Pr2SeH4 (R-3m) by GGA-PBEsol => cell volume per atom 13 A^3/atom
Pd2PtSn4 (C2/m) by optPBE-vdW => cell volume per atom 22 A^3/atom
Mn3CoFe6Ni6 (I4mm), -1.5% uniaxial strain along [001] by MACE-MPA-0 (machine-learned potential) => cell volume per atom 12 A^3/atom
Sr<sub>2</sub>RhZnN (P4/mmm) by HSEsol => cell volume per atom 21 A^3/atom
SnC (P6<sub>3</sub>mc) by PET-MAD-S 1.6+D3(BJ) (machine-learned potential) => cell volume per atom 16 A^3/atom
ScGaB<sub>2</sub>O<sub>6</sub> (R-3) by r²SCAN => cell volume per atom 9 A^3/atom
alpha-CsPbBr<sub>3</sub>, [110] axis strained uniaxially by +1% by SCAN => cell volume per atom 42 A^3/atom; vs lab value: unstrained CsPbBr3 (Pm-3m): volume 40.45 Å³/atom (diffraction)
HfNbCoGe<sub>2</sub> (C2/m), (001) in-plane biaxial strain of -1% by GGA-PBEsol => cell volume per atom 15 A^3/atom
LaNi4In (Cmmm) by GGA-PBEsol => cell volume per atom 15 A^3/atom
Ru-Rh-Ag-Al compound Ru₂RhAgAl₆ (Amm2) by r²SCAN => cell volume per atom 14 A^3/atom
CO<sub>2</sub> (P4<sub>2</sub>/mnm) by GGA-PBEsol => cell volume per atom 9 A^3/atom; vs lab value: CO2 (Pa-3): volume 14.82 Å³/atom (150 K, diffraction)
Sn<sub>5</sub>Ge<sub>10</sub>Si (P3m1) by MACE-MPA-0 (machine-learned potential) => cell volume per atom 27 A^3/atom
CoPtNi<sub>2</sub>Si<sub>4</sub> (Pm) by r²SCAN => cell volume per atom 13 A^3/atom
CoRuCuAl2 (P4mm) by r²SCAN => cell volume per atom 12 A^3/atom
Pt<sub>4</sub>NiCd (P4/mmm) by LDA => cell volume per atom 14 A^3/atom
Bi<sub>4</sub>Sb<sub>3</sub>Se (Pm) by OFR2 => cell volume per atom 31 A^3/atom